Ta2RhB2 (P4/mbm), spin-paired calculation by PBE => computed Eg 0.00 eV
KSi2O3F3 (F-43m) by HSE06 => computed Eg 7.17 eV
SnSeS (P3m1) by HSE06 => computed Eg 1.76 eV; vs experiment: SnSeS (alloy, P-3m1): band gap 1.59 eV (nanostructure, diffuse reflectance)
Be(BF4)2 (C2) by DD-r²SCANH => computed Eg 15.74 eV